{"formula": "ordered InP0.25As0.5Sb0.25", "sg": "Cm, #8", "xc": "GFN1-xTB (tight binding)", "remark": "without LO-TO splitting", "highest Γ-point phonon frequency [cm-1]": 331}
{"formula": "MnCoNi2", "sg": "F-43m, #216", "xc": "PET-OMat-S (machine-learned potential)", "E_f [eV/atom]": 0.05}
{"formula": "ordered Ta0.75Nb0.25C", "sg": "C2/m, #12", "case": "+1% uniaxial strain along [001], other dimensions held", "xc": "DFT (r2SCAN)", "mean NN distance [Å]": 2.235, "shortest center-to-vertex distance in the Nb coordination polyhedron [Å]": 2.255, "longest Nb bond length in the first coordination shell [Å]": 2.267}
{"formula": "Pd3Pb2S2", "sg": "R-3m, #166", "observed": "Pd3Pb2S2 (laflammeite, monoclinic): density = 9.41 g/cm³ (natural mineral, calculated from X-ray cell)", "xc": "DFT-PBEsol", "volumetric mass density [g cm⁻³]": 9.412, "mean NN distance [Å]": 2.504, "lattice constant a [Å]": 5.951, "cell parameter along the c axis [Å]": 13.77, "avg. NN distance at the Pd site (2 neighbors) [Å]": 2.338}
{"formula": "GaS", "case": "free-standing 2D crystal, +2.4% biaxial strain in its plane", "xc": "WC", "remark": "without LO-TO splitting", "highest Γ-point phonon frequency [cm-1]": 349}
{"formula": "ordered Mg0.75Zn0.25O", "sg": "Pm-3m, #221", "case": "+1.5% shear strain between [001] and [110]", "xc": "DFT-PBEsol", "E(ε) − E(0) [meV per atom]": 0.846, "shear stress [GPa]": 1.923}
{"formula": "ordered Sc0.5Al1.5YN3", "sg": "P3m1, #156", "xc": "vdW-DF-C09", "remark": "doubtful: it includes the strain energy of another functional's geometry", "E_f [eV/atom]": -1.64}
{"formula": "Li2PdAl", "sg": "F-43m, #216", "xc": "WC", "N(EF) [states/eV per atom]": 0.377, "⟨vF⟩ [10⁵ m/s]": 8.363}
{"formula": "NiSnAs2", "sg": "R3m, #160", "case": "+2% uniaxial strain along [11-20]", "xc": "PET-OMAD-S (machine-learned potential)", "volume per atom [Å³ per atom]": 22.4}
{"formula": "ordered HgS0.75Te0.25", "sg": "P-4m2, #115", "case": "Pmm2 order", "xc": "DFT-PBEsol", "lattice constant a [Å]": 4.289, "cell parameter along the c axis [Å]": 12.01, "volumetric mass density [g cm⁻³]": 7.710, "mean NN distance [Å]": 2.594}
{"formula": "WTi3Si2Ge2", "sg": "Pm, #6", "xc": "revTPSS", "remark": "doubtful: it includes the strain energy of another functional's geometry", "E_f [eV/atom]": -0.47}
{"formula": "GaAl2AsSb2", "sg": "Imm2, #44", "xc": "DFT-PBEsol", "remark": "doubtful", "electron band mass [m_0]": 0.15}
{"formula": "delafossite CuInO2", "sg": "R-3m", "case": "-1.6% biaxial strain in the (11-20) plane", "observed": "unstrained CuInO2 (R-3m): a = 3.292, c = 17.388 Å (diffraction)", "xc": "DFT-PBEsol", "cell parameter along the c axis [Å]": 17.03, "volumetric mass density [g cm⁻³]": 6.475, "mean NN distance [Å]": 1.893, "shortest center-to-vertex distance in the In coordination polyhedron [Å]": 2.157, "longest In bond length in the first coordination shell [Å]": 2.183, "εzz (z normal to the (11-20) plane) [%]": 1.768}
{"formula": "ordered Hf0.5Zr0.5N", "sg": "P-6m2, #187", "xc": "DFT-PBE", "E_f [eV/atom]": -1.71}
{"formula": "rocksalt HfN", "case": "-1% biaxial strain in the (001) plane", "xc": "DFT (r2SCAN)", "near-Fermi-level density of states (DOS, window half-width ≈ 0.2 eV) [states/eV per atom]": 0.286, "⟨vF⟩ [10⁵ m/s]": 11.34}
{"formula": "LaYbAl2O6", "sg": "P-3m1, #164", "xc": "DFT-PBEsol", "electron band mass [m_0]": 0.39}
{"formula": "Nb2Se3", "sg": "P2_1/m, #11", "case": "-1.2% uniaxial strain along [100]", "xc": "DFT-PBE", "longest Se bond length in the first coordination shell [Å]": 2.956, "⟨ε⊥⟩ [%]": 0.291}
{"formula": "YFe5Al7", "sg": "Imm2, #44", "xc": "DFT-PBE", "E_f [eV/atom]": -0.40}
{"formula": "CuSi4", "sg": "Ccce, #68", "case": "on the lattice of AuSi4", "xc": "DFT-PBE", "near-Fermi-level density of states (DOS, window half-width ≈ 0.4 eV) [states/eV per atom]": 0.342}
{"formula": "Zr4Ge3Sn", "sg": "P3m1", "xc": "DFT-PBEsol", "volume per atom [Å³ per atom]": 21.3}
{"formula": "ordered Hf0.8Zr0.2O2", "sg": "C2/m, #12", "xc": "DFT-PBEsol", "remark": "doubtful", "electron band mass [m_0]": 0.94}
{"formula": "ordered Ge0.5Si0.5O2", "sg": "Cmmm, #65", "case": "+0.8% uniaxial strain along [100]", "xc": "HSE06@PBE", "computed minimum direct band gap [eV]": 4.997}
{"formula": "Sc2Ni2Sn", "sg": "P4/mbm", "xc": "SevenNet-0 (machine-learned potential)", "E_f [eV/atom]": -0.65}
{"formula": "AgCrSnS4", "sg": "P2/m, #10", "xc": "DFT-PBE", "max. atomic spin moment ms [μ_B]": 3.167}